Simulation summary

YRu<sub>3</sub>Si<sub>2</sub> (space group P6/mmm, no. 191), under biaxial strain of +2% in the (10-10) plane by DFT (PBEsol) → cell volume per atom 16 A^3/atom
CGa<sub>4</sub>Br<sub>6</sub>O (space group R3m, no. 160), 1 GPa by DFT-LDA → cell volume per atom 25 A^3/atom
Hg<sub>3</sub>Cd<sub>3</sub>SSe<sub>5</sub> (space group P3m1, no. 156) by DFT (PBEsol) → cell volume per atom 28 A^3/atom
ordered YTa<sub>0.5</sub>Nb<sub>0.5</sub>N<sub>2</sub>O (space group Pm, no. 6) by r2SCAN meta-GGA → cell volume per atom 13 A^3/atom
Sr<sub>2</sub>YO<sub>3</sub> (space group P-3m1, no. 164), ordered, space group P-3m1, 33% unlike pairs by SevenNet-l3i5 (machine-learned potential) → cell volume per atom 16 A^3/atom
PNO<sub>2</sub>F<sub>6</sub> (space group C2/m, no. 12), under biaxial strain of -1% in the (001) plane by rev-vdW-DF2 → cell volume per atom 12 A^3/atom
BeHgPbSe4 (space group Aem2) by DFT (PBEsol) → cell volume per atom 26 A^3/atom
C28H30O2S2 (space group P-1), at 1.5 GPa by r2SCAN+D4 → cell volume per atom 8 A^3/atom [experiment: C28H30O2S2 (P-1) at ambient pressure: volume 9.95 Å³/atom (293 K, diffraction)]